{"compound": "TiReS4", "space_group": "P-6m2", "system": "at 2 GPa", "method": "PBE+D3(BJ)", "lattice constant a [Å]": 3.229, "lattice constant c [Å]": 11.29, "density [g/cm³]": 5.901, "mean distance to the nearest neighbour [Å]": 2.395, "mean distance from the Ti site to its 6 nearest neighbours [Å]": 2.403}
{"compound": "α-aluminum phosphate", "method": "DFT-r2SCAN", "lattice constant a [Å]": 4.951, "lattice constant c [Å]": 10.97, "density [g/cm³]": 2.609, "mean distance to the nearest neighbour [Å]": 1.560, "expt.": "a = 4.94, c = 10.96 Å (hexagonal), density = 2.618 g/cm³ (berlinite, calculated from X-ray cell)"}
{"compound": "Nd2BiO2", "space_group": "I4/mmm, no. 139", "system": "(001) plane strained biaxially by -1%", "method": "DFT-PBEsol", "lattice constant a [Å]": 3.889, "lattice constant c [Å]": 13.77, "density [g/cm³]": 8.448, "mean distance to the nearest neighbour [Å]": 2.530, "shortest distance from Nd to its first shell of neighbours [Å]": 2.272, "longest distance from Nd to its first shell of neighbours [Å]": 2.272, "expt.": "unstrained Nd2BiO2 (I4/mmm): a = 3.993 Å (powder)"}
{"compound": "Zn4S3O", "space_group": "P3m1, no. 156", "system": "(0001) plane strained biaxially by -1%", "method": "DFT-PBEsol", "lattice constant a [Å]": 3.624, "lattice constant c [Å]": 11.98, "density [g/cm³]": 4.556, "mean distance to the nearest neighbour [Å]": 2.175, "shortest distance from Zn to its first shell of neighbours [Å]": 1.954, "longest distance from Zn to its first shell of neighbours [Å]": 2.306}
{"compound": "TaNbO5", "space_group": "Pmc21, no. 26", "system": "(001) plane strained biaxially by -2.25%", "method": "DFT-r2SCAN", "lattice constant a [Å]": 3.478, "lattice constant b [Å]": 11.79, "lattice constant c [Å]": 5.640, "density [g/cm³]": 5.080, "mean distance to the nearest neighbour [Å]": 1.853, "shortest distance from Ta to its first shell of neighbours [Å]": 1.822}
{"compound": "Eu12Co6Pb", "space_group": "Im-3", "method": "PBE+U", "lattice constant a [Å]": 10.51}
{"compound": "Cd7SeTe6", "space_group": "R-3m, no. 166", "method": "DFT-PBE", "lattice constant a [Å]": 4.276, "lattice constant c [Å]": 74.22, "density [g/cm³]": 6.915, "mean distance to the nearest neighbour [Å]": 3.020}
{"compound": "ordered CoGe0.4Si0.6", "space_group": "C2/m, no. 12", "system": "(001) plane strained biaxially by -0.75%", "method": "DFT-PBEsol", "lattice constant a [Å]": 12.64, "lattice constant b [Å]": 3.829, "lattice constant c [Å]": 4.839, "density [g/cm³]": 7.893, "mean distance to the nearest neighbour [Å]": 2.348, "shortest distance from Ge to its first shell of neighbours [Å]": 2.351}
{"compound": "PtPd3Ge2Si2", "space_group": "Pm, no. 6", "method": "DFT-r2SCAN", "lattice constant a [Å]": 5.673, "lattice constant b [Å]": 3.569, "lattice constant c [Å]": 6.152, "density [g/cm³]": 9.541, "mean distance to the nearest neighbour [Å]": 2.450, "β of the conventional cell [°]": 90.19}
{"compound": "Ni3Cu3Sn2", "space_group": "Pm", "system": "+1.5% biaxial strain in the (001) plane", "method": "DFT-PBE", "lattice constant a [Å]": 4.748, "lattice constant b [Å]": 4.381, "lattice constant c [Å]": 5.337, "density [g/cm³]": 9.036, "mean distance to the nearest neighbour [Å]": 2.606, "shortest distance from Sn to its first shell of neighbours [Å]": 2.647}
{"compound": "ordered Na0.5Li0.5Pd3", "space_group": "C2/m, no. 12", "system": "(001) plane strained biaxially by +1%", "method": "DFT-r2SCAN", "lattice constant a [Å]": 8.955, "lattice constant b [Å]": 3.923, "lattice constant c [Å]": 7.666, "density [g/cm³]": 9.163, "mean distance to the nearest neighbour [Å]": 2.703, "shortest distance from Li to its first shell of neighbours [Å]": 2.671}
{"compound": "Y2InN3", "space_group": "P-3m1, no. 164", "method": "DFT (LDA)", "lattice constant a [Å]": 3.380, "lattice constant c [Å]": 16.28, "density [g/cm³]": 6.901, "mean distance to the nearest neighbour [Å]": 2.371, "shortest distance from Y to its first shell of neighbours [Å]": 2.357, "longest distance from Y to its first shell of neighbours [Å]": 2.405}
{"compound": "magnesium sulfide", "space_group": "P63mc, no. 186", "system": "(0001) plane strained biaxially by -1.5%", "method": "DFT-PBEsol", "lattice constant a [Å]": 3.941, "lattice constant c [Å]": 26.35, "density [g/cm³]": 2.112, "mean distance to the nearest neighbour [Å]": 2.430, "shortest distance from Mg to its first shell of neighbours [Å]": 2.427, "longest distance from Mg to its first shell of neighbours [Å]": 2.444, "expt.": "unstrained MgS (cubic, Fm-3m): density = 2.68 g/cm³ (298 K)"}
{"compound": "Hf2Ti3Mo3N8", "space_group": "Pm, no. 6", "system": "uniaxially strained by +0.5% along [001]", "method": "DFT-PBE", "lattice constant a [Å]": 6.082, "lattice constant b [Å]": 3.045, "lattice constant c [Å]": 9.093, "density [g/cm³]": 8.879, "mean distance to the nearest neighbour [Å]": 2.116, "shortest distance from N to its first shell of neighbours [Å]": 2.078}
{"compound": "WSiC2", "space_group": "P63mc, no. 186", "method": "DFT-PBEsol", "lattice constant a [Å]": 3.083, "lattice constant c [Å]": 11.22, "density [g/cm³]": 8.483, "mean distance to the nearest neighbour [Å]": 1.931, "shortest distance from Si to its first shell of neighbours [Å]": 1.870, "longest distance from Si to its first shell of neighbours [Å]": 1.949}
{"compound": "Ga8Te2Se5S", "space_group": "P3m1, no. 156", "system": "uniaxially strained by -0.5% along [11-20]", "method": "PBE+D3(BJ)", "lattice constant a [Å]": 3.835, "lattice constant c [Å]": 32.13, "density [g/cm³]": 5.047, "mean distance to the nearest neighbour [Å]": 2.480, "shortest distance from Ga to its first shell of neighbours [Å]": 2.417, "longest distance from Ga to its first shell of neighbours [Å]": 2.616}
{"compound": "Mn2FeGaO5", "space_group": "P63/mmc, no. 194", "method": "PBE+U", "lattice constant a [Å]": 3.312, "lattice constant c [Å]": 23.07}
{"compound": "HfWO5", "space_group": "Pm, no. 6", "system": "uniaxially strained by -1.2% along [001]", "method": "DFT-r2SCAN", "lattice constant a [Å]": 3.894, "lattice constant b [Å]": 3.779, "lattice constant c [Å]": 6.452, "density [g/cm³]": 7.800, "mean distance to the nearest neighbour [Å]": 1.885, "shortest distance from Hf to its first shell of neighbours [Å]": 1.966}
{"compound": "EuYPt", "space_group": "Pnma, no. 62", "method": "PBE+U", "lattice constant a [Å]": 7.925, "lattice constant b [Å]": 4.780, "lattice constant c [Å]": 8.812}
{"compound": "MnSiSb2", "space_group": "P3m1, no. 156", "method": "DFT (LDA)", "lattice constant a [Å]": 3.951, "lattice constant c [Å]": 7.493, "density [g/cm³]": 5.354, "mean distance to the nearest neighbour [Å]": 2.557, "shortest distance from Mn to its first shell of neighbours [Å]": 2.542, "longest distance from Mn to its first shell of neighbours [Å]": 2.554}
{"compound": "Au4InSb", "space_group": "F-43m, no. 216", "method": "DFT-PBEsol", "lattice constant a [Å]": 7.851, "density [g/cm³]": 14.06, "mean distance to the nearest neighbour [Å]": 2.935, "shortest distance from Sb to its first shell of neighbours [Å]": 3.255, "longest distance from Sb to its first shell of neighbours [Å]": 3.400}
{"compound": "NbMoCo6", "space_group": "P-6m2, no. 187", "system": "uniaxially strained by -1.2% along [11-20]", "method": "DFT-PBE", "lattice constant a [Å]": 5.132, "lattice constant c [Å]": 4.124, "density [g/cm³]": 9.655, "mean distance to the nearest neighbour [Å]": 2.471, "shortest distance from Nb to its first shell of neighbours [Å]": 2.536, "longest distance from Nb to its first shell of neighbours [Å]": 2.583}
{"compound": "YGaSc2Al2N6", "space_group": "C2, no. 5", "system": "under 6 GPa pressure", "method": "DFT-PBE", "lattice constant a [Å]": 5.357, "lattice constant b [Å]": 9.393, "lattice constant c [Å]": 5.347, "density [g/cm³]": 5.056, "mean distance to the nearest neighbour [Å]": 2.094, "shortest distance from Y to its first shell of neighbours [Å]": 2.267}
{"compound": "Mg2CdZn5O8", "space_group": "Cm", "system": "+0.5% biaxial strain in the (001) plane", "method": "DFT-r2SCAN", "lattice constant a [Å]": 21.94, "lattice constant b [Å]": 3.303, "lattice constant c [Å]": 5.683, "density [g/cm³]": 5.146, "mean distance to the nearest neighbour [Å]": 1.985, "shortest distance from O to its first shell of neighbours [Å]": 1.936}